DFT results

rhombohedral B2NP [R3m, #160], +2% biaxial strain in the (0001) plane by LDA -> calculated Eg^dir 1.331 eV
Ge2Si [C2/m], at 4 GPa by GW (G0W0 from PBEsol) -> calculated Eg^dir 1.464 eV
cubic KNbO3 [Pm-3m, #221], +1% biaxial strain in the (001) plane by HSE06@PBE -> calculated Eg^dir 4.011 eV
layered hexagonal AlN [P63/mmc], +0.75% biaxial strain in the (10-10) plane by GW (G0W0 from PBE) -> calculated Eg^dir 4.639 eV [experiment: AlN (F-43m): smallest direct gap = 5.93 eV (film, spectroscopic ellipsometry)]
PbGeSSe [R3m] by PBE -> calculated Eg^dir 0.180 eV
hexagonal La2O3, -3% biaxial strain in the (0001) plane by r2SCANh+D4 -> calculated Eg^dir 5.181 eV [experiment: La2O3 (C-form, Ia-3): optical gap = 5.6 eV (film, onset of strong absorption, UV absorption edge)]
monoclinic HfSiO4 [P2, #3], +3% shear strain between [001] and [010] by GLLB-SC -> calculated Eg^dir 8.344 eV
2H-ScCuO2 [P63/mmc], +1.6% biaxial strain in the (0001) plane by GW (G0W0 from PBE) -> calculated Eg^dir 3.561 eV [experiment: unstrained ScCuO2 (3-layer polytype, R-3m): optical gap = 3.88 eV (powder, UV-vis absorption spectra)]
rutile (TiO2), -1.5% uniaxial strain along [001] by HSE06 -> calculated Eg^dir 3.425 eV [experiment: unstrained TiO2 (rutile, P42/mnm): smallest direct gap = 3.2 eV]
GaAlS3 [Cc] by r2SCAN -> calculated Eg^dir 2.785 eV
hexagonal ZnTe [P6_3mc, #186], at 2 GPa by HSE06@PBE -> calculated Eg^dir 2.430 eV [experiment: ZnTe (zinc blende, F-43m) at ambient pressure: band gap = 2.25 eV]
trigonal In5AlN6 [P3m1, #156] by HSE06 -> calculated Eg^dir 1.055 eV
trigonal Sr3SiSe [P3m1, #156] by HSE06@PBE -> calculated Eg^dir 1.264 eV
vacancy-ordered double perovskite Rb2SnCl6 by HSE06@PBE -> calculated Eg^dir 3.797 eV [experiment: optical gap = 4.42 eV (powder, diffuse reflectance)]
monoclinic Ga2Al2GeO8 [Cm, #8] by PBE -> calculated Eg^dir 2.748 eV
hexagonal Mg2PCl [P-6m2, #187] by SCAN -> calculated Eg^dir 1.677 eV
cubic CsPbBr3, at 2 GPa by HSE06@PBE -> calculated Eg^dir 1.825 eV
monoclinic Na2In2S3 [C2/m, #12], -0.8% biaxial strain in the (010) plane by RPBE -> calculated Eg^dir 1.538 eV
T2-MgAl2C2 by GW (G0W0 from PBEsol) -> calculated Eg^dir 3.757 eV
monoclinic Ga8P7Sb [Cm, #8] by WC -> calculated Eg^dir 0.375 eV
tetragonal Ba2GaTaO6 [P4/mmm, #123] by r2SCAN -> calculated Eg^dir 2.098 eV
orthorhombic Cu2GaAlO4 [Pnnm, #58], -4.5% biaxial strain in the (001) plane, other dimensions held by PBEsol -> calculated Eg^dir 2.100 eV
CuAgAl2Se4 [I-4] by PBE0 -> calculated Eg^dir 2.863 eV
high tridymite (SiO2), +2% biaxial strain in the (0001) plane by PBEsol -> calculated Eg^dir 5.264 eV [experiment: unstrained SiO2 (P42/mnm): optical gap = 8.75 eV (single crystal, 290 K, optical absorption threshold)]
trigonal GaAlAs2 [P3m1, #156] by PW91 -> calculated Eg^dir 0.679 eV
monoclinic CSi3O8 [C2/m, #12] by GW (G0W0 from PBEsol) -> calculated Eg^dir 5.316 eV
trigonal GeTiO4 [P312, #149], +1% biaxial strain in the (0001) plane, other dimensions held by AM05 -> calculated Eg^dir 3.983 eV
monoclinic InGaN2 [Cm, #8], +0.8% uniaxial strain along [100] by PBE -> calculated Eg^dir 0.310 eV [experiment: In0.5Ga0.5N (alloy, wurtzite, P63mc): band gap = 1.75 eV (film, 295 K, optical absorption)]
WTe2, sheet by PBE -> calculated Eg^dir 1.063 eV
anti-K2NiF4-type Sr4P2O by HSE06@PBE -> calculated Eg^dir 2.120 eV
cubic SrTiO3 [Pm-3m], at 10 GPa by HSE06 -> calculated Eg^dir 3.829 eV [experiment: SrTiO3 (cubic perovskite, Pm-3m) at ambient pressure: smallest direct gap = 3.75 eV]
orthorhombic HAlO2 [Pmmn, #59] by PBE0 -> calculated Eg^dir 7.613 eV